{"compound": "Bi₄SSeTe₄", "space_group": "C2/m", "system": "2D form, 2-layer stack", "method": "HSE06@PBE", "calculated smallest direct gap [eV]": 0.884}
{"compound": "α-quartz SiO2", "space_group": "P3221", "system": "(0001) surface, 5.4 Å film", "method": "HSE06@PBE", "calculated smallest direct gap [eV]": 5.519, "experiment": "bulk SiO2 (P42/mnm): optical gap 8.75 eV (single crystal, 290 K, optical absorption threshold)"}
{"compound": "B2NAs", "space_group": "C2/m", "system": "(010) surface, 6.5 Å film", "method": "r2SCAN+rVV10", "calculated smallest direct gap [eV]": 0.343}
{"compound": "MgCdSe₂", "space_group": "P3m1", "method": "SCAN", "calculated smallest direct gap [eV]": 1.725}
{"compound": "Al₂AsBi", "space_group": "R3m", "method": "HSE06", "calculated smallest direct gap [eV]": 0.338}
{"compound": "K₄PtPd(112̄0) slab", "space_group": "R3̄m", "system": "t_film = 10.7 Å", "method": "HSE06@PBE", "calculated smallest direct gap [eV]": 1.364}
{"compound": "SnSi₂Ge₃(0 1 0) slab", "space_group": "Imm2", "system": "18.2-Å-thick slab passivated with hydrogen", "method": "PBEsol", "calculated smallest direct gap [eV]": 0.413}
{"compound": "hexagonal Na₃Bi(0001) slab", "space_group": "P6₃/mmc", "system": "t_film = 19.2 Å", "method": "r2SCAN", "calculated smallest direct gap [eV]": 0.446, "experiment": "Na3Bi (bilayer (two triple layers), (001) oriented, P63/mmc): band gap 0.41 eV (few layers, film, 2 layers, 5 K, scanning tunnelling spectroscopy)"}
{"compound": "α-CsCl(1 1 0) slab", "system": "t_film = 5.8 Å", "method": "TPSS", "calculated smallest direct gap [eV]": 4.662, "experiment": "bulk CsCl (CsCl type, Pm-3m): band gap 8.3 eV (mostly low-temperature values)"}
{"compound": "AgBP₂S₆", "space_group": "C2", "system": "2D form, 1 monolayer", "method": "rVV10", "calculated smallest direct gap [eV]": 1.242}
{"compound": "SiGe", "space_group": "P3m1", "method": "HSE03", "calculated smallest direct gap [eV]": 1.456}
{"compound": "Pb₅S₄Te(112̄0) slab", "space_group": "R3̄m", "system": "t_film = 4.3 Å", "method": "HSE03", "calculated smallest direct gap [eV]": 2.085}
{"compound": "Ga₂AlP₃(0 1 0) slab", "space_group": "Imm2", "system": "t_film = 11.7 Å", "method": "HSE06@PBE", "calculated smallest direct gap [eV]": 2.472}
{"compound": "Hf4Se3S5", "space_group": "Cm", "system": "sheet, 3 layers", "method": "HSE06@PBE", "calculated smallest direct gap [eV]": 1.560}
{"compound": "wurtzite ZnS", "space_group": "P63mc", "system": "(11-20) surface, 7.7 Å film", "method": "HSE06@PBE", "calculated smallest direct gap [eV]": 3.764, "experiment": "bulk ZnS (2H, P63mc): band gap 3.91 eV (2 K, gap at Gamma)"}
{"compound": "2H-Si", "method": "PBE0@PBE", "calculated smallest direct gap [eV]": 2.256, "experiment": "Si (diamond, Fd-3m): smallest direct gap 3.4 eV (approximate)"}